Task: estimate the r2SCAN+D3(BJ) result for Sn2TaZrS8 in #10.
Answer: mean atomic volume 23 Å³/atom

Q: What does PET-OMat-S (machine-learned potential) give for InCuAg2S4 in #121?
A: The B0 is 61 GPa.

Q: What does DFT (PBEsol) give for In16MgCa3 in #6?
A: The mean first-shell distance at the In site is 3.085 Å.

Q: What does hybrid DFT (HSE06) give for GaFeInF6 in #5?
A: The density is 3.876 g cm⁻³, the unit-cell edge length a is 5.407 Å, the b lattice parameter is 9.360 Å, the angle β between the conventional lattice vectors a and c is 90.01 ° and the average nearest-neighbor distance at the 4-coordinate Fe site is 2.079 Å.

Task: estimate the DFT (LDA) result for AlCo5 in #189 (P = 8 GPa).
Answer: mean atomic volume 10 Å³/atom

Q: What does TPSS give for Sn2AgSe3 in #71 (under biaxial strain of +1% in the (001) plane)?
A: The average DOS within approximately ±0.2 eV of the Fermi level is 0.360 states/eV per atom.

Q: What does DFT (PBEsol) give for PdMnS2 in #166?
A: The average DOS within approximately ±0.2 eV of the Fermi level is 0.567 states/eV per atom, the mean Fermi velocity ⟨vF⟩ is 3.057 10⁵ m/s, the electron spin polarization in an energy window around EF is 36.97 %, the largest single-site spin moment (m_max) is 1.969 μB, the E_MCA (positive: easy axis, negative: easy plane) is -0.075 meV atom⁻¹ and the uniaxial magnetocrystalline anisotropy constant Ku (positive for easy axis) is -0.789 MJ/m³.

Q: What does MACE-MPA-0 (machine-learned potential) give for SrZnSi in Pnma (remark: without LO-TO splitting)?
A: The highest phonon wavenumber at q = 0 (without LO–TO splitting) is 250 cm^-1.

Task: estimate the PBEsol+DMFT result for AlCo3Pt in #44 (at the lattice parameters of PtCu3Al).
Answer: largest local d moment surviving at long times in the paramagnet 1.117 μB, largest instantaneous d-shell magnetic moment 1.728 μB and quasiparticle mass enhancement 2.735

Task: estimate the MACE-MPA-0 (machine-learned potential) result for SiC in #156 (under biaxial strain of -2% in the (11-20) plane).
Answer: mean atomic volume 10 Å³/atom
Experimentally, unstrained SiC (R3m) has a volume of 10.33 Å³/atom (diffraction).

Task: estimate the MACE-MPA-0 (machine-learned potential) result for YAgS2O8 in #12 (remark: doubtful: it relaxed to a cell whose proportions differ from the given one's by over 8%; without LO-TO splitting).
Answer: highest phonon wavenumber at q = 0 (without LO–TO splitting) 1143 cm^-1

Q: What does MACE-MPA-0 (machine-learned potential) give for PdMoSi in #62 (remark: doubtful: it relaxed to a cell whose proportions differ from the given one's by over 8%)?
A: The mean atomic volume is 14 Å³/atom.

Q: What does r2SCAN+D3(BJ) give for XeF4 in #87 (P = 4 GPa)?
A: The mean atomic volume is 13 Å³/atom.

Task: estimate the DFT (r2SCAN) result for IrFeMoGe in #216 (remark: not the ground state).
Answer: net magnetic moment μ 0.8 μ_B/atom

Task: estimate the PBEsol+DMFT result for super-tetragonal FeBiO3 (ε = +3% along [100], all other strain components zero).
Answer: largest local d moment surviving at long times in the paramagnet 4.676 μB and largest instantaneous d-shell magnetic moment 4.706 μB

Task: estimate the hybrid DFT (HSE06) result for UPO in #129 (remark: doubtful).
Answer: formation energy from the elements -2.2 eV atom⁻¹

Q: What does PET-MAD-S 1.6+D3(BJ) (machine-learned potential) give for C5H5I3GaN in #14?
A: The formation energy from the elements is -0.3 eV atom⁻¹.

Q: What does MS0 give for SnIn6Ag in #123?
A: The average DOS within approximately ±0.2 eV of the Fermi level is 0.406 states/eV per atom.

Q: What does DFT (PBEsol) give for Sr2RhCdN in P4/mmm (on the lattice of Sr2RhZnN)?
A: The mean distance to the closest neighbouring atom is 2.472 Å and the average nearest-neighbor distance at the 8-coordinate Cd site is 3.263 Å.

Q: What does PBEsol+DMFT give for C12H11Cl3CoN6 in #2 (P = 2 GPa)?
A: The largest local d moment surviving at long times in the paramagnet is 2.825 μB and the largest instantaneous d-shell magnetic moment is 2.859 μB.

Task: estimate the DFT (r2SCAN) result for Al3Cu2Pd in #123 (under biaxial strain of -1.6% in the (001) plane) (remark: doubtful).
Answer: ΔE vs. the undeformed cell 0.718 meV atom⁻¹

Task: estimate the r2SCAN-L result for TaMoRuCo5 in Pmm2 (remark: doubtful: it includes the strain energy of another functional's geometry).
Answer: formation energy from the elements -0.1 eV atom⁻¹

Task: estimate the PBEsol+DMFT result for Pt3NiTe8 in R-3m.
Answer: largest local d moment surviving at long times in the paramagnet 0.101 μB, largest instantaneous d-shell magnetic moment 1.024 μB and quasiparticle mass enhancement 1.060

Q: What does DFT (r2SCAN) give for PbLa2SrO6 in #148?
A: The median energy of optical excitations is 7.889 eV.